When InPS4 in I-4 is calculated with hybrid DFT (HSE06), the calculated Eg (direct) is 3.60 eV and the calculated band gap with SOC is 3.46 eV. Measurements on InPS4 (I-4) find a band gap of 3.44 eV.
We ran hybrid DFT (HSE06) on double perovskite Sr2CaWO6 in P21/c and found that its calculated Eg (direct) is 4.70 eV. When it is measured, the band gap is 3.6 eV (powder, diffuse reflectance).
When Cd3ZnO4 in Pmn21 is calculated with hybrid DFT (HSE06), the calculated Eg (direct) is 1.31 eV, the calculated band gap with SOC is 1.30 eV, the ρ is 6.42 g cm⁻³ and the energy relative to competing phases is 18 meV atom⁻¹. Experimentally, Cd3ZnO4 (alloy, Fm-3m) has an optical gap of 2.8 eV.
We ran hybrid DFT (HSE06) on Sr2TaN3 in C2/c and found that its calculated Eg (direct) is 3.55 eV.
We ran hybrid DFT (HSE06) on Cu2MgIn2S5 in C2221 and found that its calculated Eg (direct) is 1.57 eV and its calculated band gap with SOC is 1.56 eV.
When Rb3Nb(O2)4 in I-42m is calculated with hybrid DFT (HSE06), the calculated Eg (direct) is 4.84 eV.
We ran hybrid DFT (HSE06) on 2H-NbS2 and found that its calculated Eg (direct) is 0.63 eV.
When AgZn2InTe4 in I-42m is calculated with hybrid DFT (HSE06), the calculated Eg (direct) is 1.53 eV.
We ran hybrid DFT (HSE06) on Sm3SbO3 in C2/m (remark: 4f levels left out) and found that its calculated Eg (direct) is 1.46 eV and its calculated band gap with SOC is 1.03 eV.
When Ba2SbH in R-3m is calculated with hybrid DFT (HSE06), the calculated Eg (direct) is 2.20 eV.
We ran hybrid DFT (HSE06) on SnGe3Te4 in R3m and found that its calculated Eg (direct) is 0.22 eV and its calculated band gap with SOC is 0.18 eV.
We ran r2SCAN+U+rVV10 on CaCu2O4 in I41/amd and found that its calculated Eg (direct) is 1.53 eV.